Computed values

1. Zr4Ni4LiAg in P4/m: SevenNet-l3i5 (machine-learned potential) mean atomic volume 16.7 Å3/atom
2. NiAuSn6 in R-3, no. 148: GGA-PBEsol mean atomic volume 23.5 Å3/atom
3. Mo6Cr7 in R-3m, no. 166: SevenNet-0 (machine-learned potential) mean atomic volume 13.7 Å3/atom
4. FePt2 in I41/amd, no. 141: MEAM (force field) mean atomic volume 14.0 Å3/atom
5. TaIr4Al5 in P4/mmm, no. 123: GGA-PBEsol mean atomic volume 13.9 Å3/atom
6. NiS2 (nickel disulphide) in Pnnm, no. 58: r²SCAN mean atomic volume 14.9 Å3/atom [experimental value: NiS2 (Pa-3): volume 15.24 Å³/atom (135 K, diffraction)]
7. FePd2Ni5 in C2/m, no. 12: EAM (force field) mean atomic volume 12.3 Å3/atom
8. Co4ZnGa3 in P4/mmm, no. 123: r²SCAN mean atomic volume 11.5 Å3/atom
9. Co3AuN in Pm-3m: GGA-PBEsol mean atomic volume 10.8 Å3/atom
10. SrGeN2 in P21/c, no. 14: r²SCAN mean atomic volume 15.2 Å3/atom
11. VCo3Ni4 in I4/mmm, no. 139: MACE-MPA-0 (machine-learned potential) mean atomic volume 11.1 Å3/atom
12. Nb2Ir2In in P4/mbm, no. 127: BEEF-vdW mean atomic volume 17.9 Å3/atom